Calculated properties

## manganese thorium oxide Mn2ThO6 in P-31m
derived from a Pourbaix diagram (r2SCAN+U, with tabulated energies of ions and oxides) results
maximum Pourbaix decomposition energy per Mn atom at pH 14 from 0.6 to 1.5 V: 0.51 eV